crystal; symmetry; experimental value; theory; volume [Å^3/atom]
Ba2EuNpO6; P21/c; -; r²SCAN; 16.9
Au3PtZr2; P4mm; -; r²SCAN; 18.4
AsBa2In2Sn2; C2/m; -; r²SCAN; 33.0
BaCu2Ge2La; P-3m1; -; r²SCAN; 24.1
CuNiSr; P-6m2; -; r²SCAN; 20.8
O12Pr3Sb5; I-43m; volume 16.80 Å³/atom (diffraction); r²SCAN; 17.1
CaF8GdNa2; I-4m2; -; r²SCAN; 13.3
AgPd2Se; Cmcm; -; r²SCAN; 17.2
Ag2Br6Os; R-3; -; r2SCAN+rVV10; 26.2
Ge2SeSnTe2; Cmc21; -; r2SCAN+rVV10; 33.6
BiMg6Rh5; Immm; -; r²SCAN; 16.0
MoRhZr2; Fm-3m; -; r²SCAN; 17.9
YZr; Pmmn; -; r²SCAN; 27.8
KAgYBr6; C2; -; r2SCAN+rVV10; 33.8
C28H26N4O10S2; P-1; -; r2SCAN+rVV10; 9.4
C3Co3Cr4Sc2; C2/c; -; r²SCAN; 11.5
NaCu6InO8; Pm-3; -; r²SCAN; 10.4
HfSe6Tb2Tl2; C2/m; -; r2SCAN+rVV10; 29.5
Np2O2Br5; C2/m; -; r2SCAN+U; 29.9
NaPaSe6Y2; R3; -; r2SCAN+rVV10; 28.7
BrSeSi; P2/m; -; r2SCAN+rVV10; 28.7
Ag4AlMg2Sr; R-3m; -; r²SCAN; 21.5
Bi2GeZr5; Pbam; -; r²SCAN; 23.0
Hf2Ni2Sn; P42/mnm; -; r²SCAN; 16.6
CCl18Cs2Zr7; R-3; -; r2SCAN+rVV10; 24.5
AlHfIrV; F-43m; -; r²SCAN; 15.8
MnAu3Te4; P-43m; -; r2SCAN+rVV10; 26.5
La2Ni3ZnP4; P-4m2; -; r²SCAN; 16.0
ThPaSbN2; I4mm; -; r²SCAN; 20.3
C6H7Cl2N; P21/c; volume 11.51 Å³/atom (133 K, diffraction); r2SCAN+rVV10; 11.1
orthorhombic L-cysteine (C3H7NO2S); -; volume 9.40 Å³/atom (30 K, diffraction); r2SCAN+rVV10; 9.2
UH8C14O6; C2/m; volume 11.61 Å³/atom (293 K, diffraction); r2SCAN+rVV10; 11.1